First-principles data

## monoclinic WCr3O8 (tungsten chromium oxide) [Pm]
GGA-PBE results
volume: 11.3 Å³/atom

## monoclinic RuRhAl2 intermetallic [P2/m], P4/mmm ordered phase
LDA results
remark: doubtful
density of states within about 0.4 eV of the Fermi level: 0.402 states/eV per atom

## TiMoAlC [P-6m2]
LAK results
remark: doubtful: it includes the strain energy of another functional's geometry
formation energy: -0.50 eV/atom

## rhombohedral KBiS2 (potassium bismuth sulfide) [R-3m], ordered P2/m structure with 50% unlike-atom pairs
revPBE results
volume: 29.0 Å³/atom
experiment: KBiS2 (R-3m): volume 27.18 Å³/atom (293 K, diffraction)